DFT results

LaFeF6 in Fm-3m, +1.6% biaxial strain in the (110) plane, other dimensions held / PET-OMat-S (machine-learned potential) / lowest optical phonon at the zone centre (negative if imaginary): 43.44 cm⁻¹
BaMg2SeS2 in Immm, +3% uniaxial strain along [001] / PBEsol / lowest optical phonon at the zone centre (negative if imaginary): 46.80 cm⁻¹ / mean electronic relative permittivity: 5.543 / long-wavelength refractive index (mean over directions): 2.354
Cd1 Mg2 Se1 Te2 in C222 / PBEsol / lowest optical phonon at the zone centre (negative if imaginary): 13.24 cm⁻¹
ordered TaVGe0.5Si0.5 in P4mm / r²SCAN+SOC / volume: 14.8 Å³ per atom
Mo3 Pb1 in Pm-3n / PET-OMat-S (machine-learned potential) / shear modulus (Hill average): 83.38 GPa / Young's modulus (Hill average): 218.1 GPa / elastic constant C11: 323.2 GPa / elastic constant C12: 122.0 GPa / elastic constant C44: 73.53 GPa / Poisson's ratio (Hill average): 0.308
Ga1 Ni1 Ti1 in P-62m, +0.5% (10-10) biaxial strain / LDA / density of states within about 0.2 eV of the Fermi level: 0.660 states/eV per atom
Rb2Ag2SeTe in P-6m2 / AM05 / formation energy: -0.63 eV per atom
Cd3 Se1 Te5 Zn3 in P3m1, under an applied pressure of 1.5 GPa / PBEsol / volume: 29.1 Å³ per atom
O1 Sn2 V6 in Fm-3m / PBEsol / lowest optical phonon at the zone centre (negative if imaginary): 73.55 cm⁻¹
Al2 As3 Ga1 in I-4m2, +2.4% (110) biaxial strain / GFN1-xTB (tight binding) / energy relative to the unstrained cell: 6.043 meV/atom / mean in-plane stress, positive in tension: 1.724 GPa
Al1 Au1 Ta2 in I4/mmm / SevenNet-l3i5 (machine-learned potential) / shear modulus (Hill average): 39.42 GPa / Young's modulus (Hill average): 110.9 GPa / elastic constant C11: 220.4 GPa / elastic constant C12: 178.5 GPa / elastic constant C13: 180.2 GPa / elastic constant C33: 271.1 GPa
Ca1 Se1 Te1 Y1 in R3m / r2SCAN / density of states within about 0.2 eV of the Fermi level: 0.400 states/eV per atom / mean Fermi velocity: 5.687 10⁵ m/s / Drude plasma energy (mean over directions): 3.830 eV / Drude plasma energy (in the basal plane): 4.150 eV / Drude plasma energy (along c): 3.091 eV / resistivity times mean free path, ρλ (mean over directions): 21.01 10⁻¹⁶ Ω m²
Bi1 Ca2 O6 Sb1 in R-3 / SCAN+rVV10 / formation energy: -2.28 eV per atom
Ti2InC in P63/mmc, +3.6% biaxial strain in the (10-10) plane / r2SCAN / volume: 15.9 Å³ per atom
Co1 Ga5 La1 in P4/mmm / PET-OMat-S (machine-learned potential) / elastic constant C44: 53.28 GPa / Poisson's ratio (Hill average): 0.212 / longitudinal speed of sound in a polycrystal: 4.619 km/s / transverse speed of sound in a polycrystal: 2.792 km/s / elastic Debye temperature: 344.6 K
Br1 Cl5 Mn1 Rb2 in I4mm / r²SCAN+rVV10 / largest spin moment on one atom: 3.035 μB
Ag1 Al3 Fe2 in P4/mmm / N12 / volume: 13.0 Å³ per atom
As1 Mn3 Pd1 in P-4m2 / r2SCAN / magnetic moment: 0.00 μB per atom
As1 Rh1 Se1 in P213, under an applied pressure of 20 GPa / r²SCAN+D3(BJ) / volume: 15.7 Å³ per atom
Ag2CdGeTeSe3 in Cm / r²SCAN+SOC (remark: doubtful: the gap is so narrow that the bands may be crossed or inverted) / calculated band gap: 0.12 eV
LiSr4B3N6 in Im-3m / BEEF-vdW / volume: 15.2 Å³ per atom; vs experiment: volume = 14.80 Å³/atom (diffraction)
Cl6 N1 S2 Sb1 in Immm, under an applied pressure of 0.5 GPa / PBEsol+D3 / volume: 23.8 Å³ per atom; vs experiment: Cl6 N1 S2 Sb1 (Immm) at ambient pressure: volume = 26.22 Å³/atom (diffraction)
Zr2GaC in P63/mmc / PBEsol (remark: without LO-TO splitting) / highest zone-center phonon: 582 cm⁻¹
Hf1 Mo1 O6 W1 in P312 / PBEsol / formation energy: -2.31 eV per atom